Simulation summary

Formula, Symmetry, System, Functional, Remark, Result, expt.
rock salt ZrC, "Fm-3m, no. 225", -, r2SCANh, -, Debye temperature 727 K, "Debye temperature 649 K (NaCl type, calorimetric)"
Heusler Rh2MnSn, Fm-3m, -, LDA, -, formation energy -0.30 eV per atom, -
orthorhombic potassium vanadium oxide KV4O10, "Cmcm, no. 63", -, r2SCAN+U, -, lattice constant a 3.645 Å; lattice constant b 11.515 Å; lattice constant c 18.982 Å, "a = 3.678, b = 11.612, c = 18.633 Å (diffraction, on the paper's own axes)"
β-LiGaO2, -, -, B3LYP, -, electronic permittivity 2.99, electronic permittivity 3.05 (along a)
tetragonal K2Ce(PO4)2, "I4_1/amd, no. 141", -, BLYP, -, formation energy -2.63 eV per atom, -
LBO (LiB3O5), -, -, HSEsol, -, calculated least direct gap 8.29 eV, "optical gap 8.0 eV (single crystal, absorption edge at 155 nm)"
celestine (SrSO4), -, -, HSE06+D3, "of the electrons alone, at long wavelengths", refractive index 1.62; birefringence 0.0105, "refractive index 1.622 (celestine), size of the birefringence 0.009 (celestite, single crystal, at 589 nm)"
cubic CdF2, -, -, "r2SCAN, Reuss's bound at 300 K", -, bulk modulus 104 GPa, "bulk modulus 100.56 GPa (fluorite, 295 K, isothermal, ultrasonic pulse)"
garnet-type Co3Al2Si3O12, -, -, r2SCAN+rVV10, -, spin moment of Co 2.63 μB, -
alunite (KAl3(SO4)2(OH)6), -, -, SCAN, -, bulk modulus 69 GPa, -
monoclinic Ga2O3, -, -, r2SCAN, -, elastic constant C33 356 GPa; elastic constant C44 54.5 GPa; elastic constant C66 99.2 GPa, -
tetragonal lead oxide PbO, "P4/nmm, no. 129", -, HSE06, -, calculated band gap 2.59 eV, "band gap 1.9 eV (tetragonal alpha-PbO, optical measurement)"
spinel CoCr2O4, -, -, PBEsol, -, lattice constant a 8.217 Å, "a = 8.34 Å (H1_1 (spinel type), diffraction)"
tetragonal BaC2, "I4/mmm, no. 139", -, optB88-vdW, -, lattice constant a 4.350 Å; lattice constant c 7.213 Å, "a = 4.396, c = 7.109 Å (tetragonal, CaC2 type)"
orthorhombic HoFeO3, -, geometry optimized at the r²SCAN+rVV10 level, HSE06, "on the structure from r²SCAN+rVV10, of the electrons alone, at long wavelengths", refractive index 2.23; birefringence 0.0548, "size of the birefringence 0.042 (orthorhombic perovskite, at 633 nm)"
monoclinic GaTe, -, -, PBEsol, -, longitudinal speed of sound 2.64 km/s; transverse speed of sound 1.57 km/s; Debye temperature 156 K, Debye temperature 158 K (monoclinic)